DFT results

At the SOGGA level, Ge5Se5S (Cm) shows an E_form of -0.24 eV atom⁻¹. According to DFT-PBEsol, monoclinic Ti2CuAl (No. 11) (uniaxial strain ∥ [100]: +1.2%) has a volume of 15.0 Å³ per atom. At the DFT-PBEsol level, MoCo2Ti (P4/mmm) (at 10 GPa) shows a calculated E_g of 0.00 eV. According to mBEEF, rhombohedral Bi8Te3 (No. 166) (-1.5% isotropic strain within the (0001) plane) has a volume of 34.1 Å³ per atom. According to AM05, monoclinic Pb3SnS4 (No. 15) (remark: doubtful: it includes the strain energy of another functional's geometry) has an energy relative to the C2/m ordering with 42% unlike pairs of 0.045 meV/atom. At the MS2 level, Cs2LiCrH6 (P-3m1) shows a volume of 16.9 Å³ per atom. According to DFT (r2SCAN), hexagonal BaCaSbH (No. 186) has a bulk modulus K of 28 GPa. According to DFT-PBEsol, trigonal CsInSnF6 (No. 149) (remark: doubtful) has a conduction-band effective mass of 1.81 m0. At the hybrid DFT (HSE06) level, orthorhombic ordered CdSn0.5Ge0.5Bi2 (No. 40) shows a calculated E_g of 0.00 eV. At the DFT-PBEsol level, rhombohedral Pb2CdSnSe4 (No. 160) shows a volume of 26.3 Å³ per atom. According to PET-OMat-S (machine-learned potential), trigonal La3BiSe2 (No. 164) (under 1 GPa) has a volume of 30.6 Å³ per atom. At the DFT (r2SCAN) level, monoclinic ordered Ba0.75Sr0.25PdTe (No. 5) (remark: doubtful) shows a hole conductivity effective mass (directional harmonic mean) of 0.255 m0. At the DFT-PBEsol level, Sr2Bi2Se7 (Imma) shows a volume of 29.9 Å³ per atom. According to hybrid DFT (HSE06), monoclinic PtTaNbTe6 (No. 8) (+3% (001) biaxial strain, out-of-plane dimension fixed) has a mean density of states in a window of roughly ±0.2 eV centred on E_F of 0.182 states/eV per atom. At the hybrid DFT (HSE06) level, tetragonal Cs2TlCl5 (No. 107) shows a calculated lowest direct band-gap energy E_dir of 3.699 eV and a median optical transition energy of 10.51 eV. At the DFT (r2SCAN) level, tetragonal TbCuAs2 (No. 129) (+1.5% isotropic strain within the (001) plane) shows a volume of 19.0 Å³ per atom. Measurements on unstrained TbCuAs2 (P4/nmm) find a volume of 18.83 Å³/atom (293 K, diffraction). According to GW (G₀W₀@r2SCAN), orthorhombic octasulfur monoxide (No. 29) (under 6 GPa) has a calculated lowest direct band-gap energy E_dir of 3.102 eV. At the DFT-PBEsol level, cubic rubidium cadmium fluoride (No. 221) shows a strong-absorption onset (α = 10 μm⁻¹) of 5.172 eV, a reflectance at 589 nm of 5.243 %, a refractive index at a wavelength of 589 nm of 1.594, an extinction coefficient κ (λ = 589 nm) of 0.000, a refractive index at a wavelength of 193 nm of 1.769 and an extinction coefficient κ (λ = 193 nm) of 0.511. According to DFT-PBEsol, orthorhombic Fe3Ir2PdNi6 (No. 25) (-2.4% isotropic strain within the (001) plane) has a length of lattice vector a of 3.501 Å, a cell parameter along the b axis of 3.529 Å, a lattice parameter c of 11.11 Å, a crystal density of 12.23 g/cc, an average distance from each atom to its closest neighbor of 2.478 Å and a minimum first-shell distance around Ni of 2.451 Å. According to HSE06+D3(BJ), Na2La2BiCl5 (I4/mmm) has a calculated lowest direct band-gap energy E_dir of 0.464 eV and a hole conductivity effective mass (directional harmonic mean) of 0.199 m0. According to DFT (r2SCAN), rhombohedral BiNi2GaO6 (No. 146) has an E_form of -1.28 eV atom⁻¹. According to OFR2, bcc silver (uniaxial strain ∥ [001]: +2.4%) has a mean density of states in a window of roughly ±0.2 eV centred on E_F of 0.276 states/eV per atom, a mean carrier speed at the Fermi energy of 13.88 10⁵ m/s and a σ_uniaxial (tensile > 0) of -1.502 GPa. According to DFT-PBEsol, chalcopyrite cadmium tin phosphide (No. 122) (+1.5% isotropic strain within the (001) plane) has a calculated lowest direct band-gap energy E_dir of 0.249 eV. In the lab, unstrained CdSnP2 (I-42d) shows a band gap of 1.23 eV (77 K, direct, A transition, photoluminescence). At the vdW-DF-C09 level, tetragonal Co7Ir (No. 123) shows a mean density of states in a window of roughly ±0.2 eV centred on E_F of 1.337 states/eV per atom, a spin polarization near the Fermi level of -63.84 % and a largest atomic spin magnetic moment of 1.764 μB.